Q: What does PET-MAD-S 1.6 (machine-learned potential) give for Ga1 I5 Na4 in C2/m, #12?
A: The volume is 33.6 Å³ per atom.

Task: estimate the r²SCAN result for LaNiSn2Ge in I4mm.
Answer: volume 22.2 Å³ per atom

Q: What does SevenNet-l3i5 (machine-learned potential) give for iron monoaluminide in Pm-3m, #221?
A: The volume is 11.8 Å³ per atom.
Experiment gives it a volume of 12.32 Å³/atom (diffraction).

Task: estimate the DFT-LDA result for Al2 Bi3 Ga2 P1 in R3m, #160.
Answer: density of states within about 0.2 eV of the Fermi level 0.081 states/eV per atom